First-principles data

According to DD-r2SCANH, C2H9N4O4As in #9 has a calculated band gap of 8.67 eV. According to DFT-PBEsol, Co4 Fe1 Pt1 in #191 has an incompressibility of 233 GPa. At the DFT (r2SCAN) level, cubic strontium ferrate(IV) ((111) in-plane biaxial strain of +2%, no out-of-plane cell relaxation) shows a net magnetic moment μ of 0.80 μ_B/atom. As measured, unstrained SrFeO3 (Pm-3m) has a saturation moment per atom of 0.7 μB (in a saturating field, 4 K, pulsed-field magnetization along [111]). According to DFT-PBEsol, Ni7 Sc1 Zr1 in #8 has a volume of 12.4 A^3/atom.